Computed values

MACE-MPA-0 (machine-learned potential) gives RbInS2 (space group I-42d) (at 4.5 GPa) a mean atomic volume of 27 Å3/atom. In the lab, RbInS2 (C2/c) at ambient pressure shows a volume of 29.33 Å³/atom (diffraction).